Computed values

* pyrite-type PbO2 [Pa-3]: AM05 volume 13 Å³/atom [expt.: PbO2 (P42/mnm): volume 13.88 Å³/atom (diffraction)]
* Ga3NAs2 [I-4m2], -0.8% biaxial strain parallel to (001): DFT (PBEsol) volume 18 Å³/atom
* Ir2Ni [P-3m1], -1.5% biaxial strain in the (11-20) plane: r²SCAN+rVV10 volume 13 Å³/atom
* PbBeZnSe3 [P3m1]: PET-OMat-S (machine-learned potential) volume 26 Å³/atom
* SnGeTe3 [P-31m], -1% biaxial strain parallel to (0001): optB88-vdW volume 33 Å³/atom
* Li2MgPbS4 [I-4]: HSE06 hybrid DFT volume 23 Å³/atom
* La4Sn3 [R-3]: HISS volume 34 Å³/atom
* Li4Cl2IBr [I-4]: DFT-LDA volume 23 Å³/atom
* CaNiF6 [R-3], +3.6% biaxial strain in the (11-20) plane: DFT (PBEsol) volume 13 Å³/atom
* Pb3ZnSe4 [P-43m]: r2SCAN meta-GGA volume 35 Å³/atom
* Hf3Zr5Zn2 [Amm2]: DFT (PBEsol) volume 20 Å³/atom
* COS [R3m], +1% biaxial strain parallel to (10-10): r²SCAN+D3(BJ) volume 21 Å³/atom
* Ba2AuS2Br [R-3m]: DFT (PBEsol) volume 37 Å³/atom
* Rb4KNaAs2 [P-6m2]: DFT (PBEsol) volume 37 Å³/atom
* Ba2IrAuCd4 [Amm2]: SevenNet-l3i5 (machine-learned potential) volume 28 Å³/atom
* InGa3N3Sb [Cm], -2.4% biaxial strain in the (001) plane: AM05 volume 19 Å³/atom
* Ti2Fe2Rh2GaAl [P-4m2]: HSE06 hybrid DFT volume 13 Å³/atom
* Cu2HfZr2S8 [C2/m]: DFT-LDA volume 19 Å³/atom
* Pb3SnS4 [C2/c], under uniaxial strain of -0.5% in the [001] direction: PET-OMat-S (machine-learned potential) volume 26 Å³/atom
* UPd2Al3 [P6/mmm]: MACE-MPA-0 (machine-learned potential) (remark: not the ground state) volume 18 Å³/atom
* Y4Al5Zn [Amm2]: MACE-MPA-0 (machine-learned potential) volume 22 Å³/atom
* SrGe2P2 [R-3m], under uniaxial strain of +1.5% in the [0001] direction: rev-vdW-DF2 volume 22 Å³/atom
* MoCoGaC [P-3m1]: r²SCAN+rVV10 volume 12 Å³/atom
* Ge2Si11C [Imm2], +2.4% biaxial strain in the (100) plane: DFT (PBEsol) volume 19 Å³/atom